1. WSeTe, two-dimensional (2D) nanosheet, strained +2% along both in-plane axes: r2SCAN+D3(BJ) calculated minimum direct energy gap 1.252 eV
2. SnSrO$_{3}$ (Imma, #74), (001)-plane biaxial strain: -3%: GGA-PBEsol lattice constant a 5.546 Å, lattice parameter b 7.814 Å, cell parameter along the c axis 5.893 Å, density 6.615 g/cc, ⟨d$_{NN}$⟩ 2.122 Å, shortest bond length from Sr to its first coordination sphere 2.466 Å; vs experimental value: unstrained SnSrO3 (perovskite, Pnma): density = 6.434 g/cm³ (from unit-cell volume)
3. Na$_{3}$Cl$_{2}$F (I4/mmm, #139): revPBE calculated minimum direct energy gap 5.308 eV
4. PbSi2CGe2 (P3m1): GGA-PBEsol (remark: doubtful: the cells may differ in a second way, such as a distortion that only some of them made, so their differences needn't come from the stated change) ΔH$_{f}$ 0.26 eV per atom
5. Ti4PtPd3Si8 (Pm): PET-MAD-S 1.6 (machine-learned potential) bulk elastic modulus 132 GPa
6. PtCoGeSi (Pm): SevenNet-l3i5 (machine-learned potential) bulk elastic modulus 155 GPa
7. Al$_{2}$In$_{5}$P$_{2}$As$_{5}$ (R3m, #160), under uniaxial strain of -1% in the [0001] direction: GGA-PBEsol volume per atom 25.7 Å^3/atom
8. CdSnSTe (Pmn2$_{1}$, #31): rev-vdW-DF2 density of states N(E) averaged over approximately E$_{F}$ ± 0.2 eV 0.073 states/eV per atom
9. InGa2Al3N6 (Cm), -0.5% uniaxial strain along [001]: LDA calculated minimum direct energy gap 2.090 eV
10. ZrMg$_{2}$GeN$_{4}$ (Cm, #8): optB88-vdW ΔH$_{f}$ -0.82 eV per atom
11. VRuLa$_{2}$O$_{6}$ (P4/mmm, #123), 7.5 GPa: WC (remark: doubtful) density of states N(E) averaged over approximately E$_{F}$ ± 0.2 eV 0.503 states/eV per atom, maximum local spin moment 1.161 μB
12. LiVPO5 (Aem2): r²SCAN maximum local spin moment 1.040 μB
13. NbRuB (P-62m), +1.5% uniaxial strain along [11-20]: GGA-PBE density of states N(E) averaged over approximately E$_{F}$ ± 0.2 eV 0.657 states/eV per atom, σ (uniaxial, tension positive) 4.794 GPa
14. AlGaInN$_{3}$ (P3m1, #156), under uniaxial strain of +3.6% in the [11-20] direction: SevenNet-l3i5 (machine-learned potential) energy relative to the unstrained structure 10.01 meV per atom, σ (uniaxial, tension positive) 6.924 GPa
15. rocksalt NaBr, (001)-plane biaxial strain: +2.4%: PBE+D3(BJ) lowest ω$_{opt}$(Γ) (< 0 if imaginary) 118.5 1/cm, average high-frequency dielectric constant 2.862, static refractive index n(0) averaged over directions 1.692, refractive index difference n$_{e}$ − n$_{o}$ -0.003; vs experimental value: unstrained NaBr (B1, Fm-3m): refractive index = 1.6412 (at 589 nm); unstrained NaBr (rocksalt, Fm-3m): electronic permittivity = 2.6 (long-wavelength electronic)
16. TaTiC$_{2}$ (C2/m, #12), under uniaxial strain of +0.75% in the [001] direction: r²SCAN volume per atom 10.7 Å^3/atom
17. WMoC (Pnc2), +3% uniaxial strain along [100]: r²SCAN density of states N(E) averaged over approximately E$_{F}$ ± 0.4 eV 0.500 states/eV per atom, energy relative to the unstrained structure 13.13 meV per atom, σ (uniaxial, tension positive) 11.36 GPa
18. TiZrN$_{2}$ (R-3m, #166): GGA-PBE volume per atom 10.9 Å^3/atom
19. Al$_{2}$AsSb (R3m, #160): GGA-PBEsol lattice constant a 4.182 Å, cell parameter along the c axis 20.54 Å, density 4.014 g/cc, ⟨d$_{NN}$⟩ 2.515 Å
20. PtSnS$_{4}$ (P-3m1, #164), (0001)-plane biaxial strain: +1%: r2SCAN+rVV10 energy relative to the unstrained structure 2.467 meV per atom, mean in-plane stress (negative in compression) 1.869 GPa
21. ZrPb$_{2}$GeO$_{6}$ (Amm2, #38), (100)-plane biaxial strain: -3.6%, cell clamped out of plane: GGA-PBEsol low-frequency dielectric constant 112.0
22. Ga$_{6}$Co$_{6}$Mg (P6/mmm, #191): GGA-PBEsol ΔH$_{f}$ -0.24 eV per atom
23. Sn$_{2}$CdMgO$_{6}$ (R3, #146), (0001)-plane biaxial strain: -2%: MACE-MPA-0 (machine-learned potential) volume per atom 12.2 Å^3/atom
24. Cd4SeTe3 (P3m1): RPBE orientationally averaged effective hole mass (harmonic average) 0.155 m₀
25. CrCo2Al (Fm-3m): GGA-PBEsol ΔH$_{f}$ -0.20 eV per atom
26. CoPb$_{2}$Se$_{2}$Te (P3m1, #156): GGA-PBE (remark: doubtful: it includes the strain energy of another functional's geometry) ΔH$_{f}$ -0.22 eV per atom
27. V$_{2}$AgLiCs$_{4}$O$_{8}$ (Cm, #8), under uniaxial strain of -3% in the [100] direction: MACE-MPA-0 (machine-learned potential) volume per atom 21.0 Å^3/atom
28. orthorhombic MgSiN$_{2}$, (100)-plane biaxial strain: -3%: GGA-PBE calculated minimum direct energy gap 4.763 eV; vs experimental value: MgSiN2 (Pna21): smallest direct gap = 6.35 eV (film, optical transmittance)
29. Mo$_{4}$Ru (I4/mmm, #139): GGA-PBE volume per atom 15.7 Å^3/atom
30. β-Si$_{3}$N$_{4}$, under uniaxial strain of -1.5% in the [0001] direction: LDA (remark: doubtful) electron band mass 0.69 m₀; vs experimental value: Si3N4 (amorphous): electron mass = 0.5 m_e (film, approximate value)
31. GaCuSSe (Cc, #9): GGA-PBE lattice constant a 7.835 Å, lattice parameter b 7.837 Å, cell parameter along the c axis 6.722 Å, density 4.816 g/cc, ⟨d$_{NN}$⟩ 2.352 Å, β (conventional cell) 125.3 deg
32. FePd (R-3m, #166): GGA-PBE density of states N(E) averaged over approximately E$_{F}$ ± 0.2 eV 0.912 states/eV per atom, average Fermi velocity 3.723 10⁵ m/s, spin polarization near the Fermi level -69.45 %, maximum local spin moment 2.918 μB; vs experimental value: FePd (CuAuI type, P4/mmm): ordered moment = 2.85 μB (for Fe)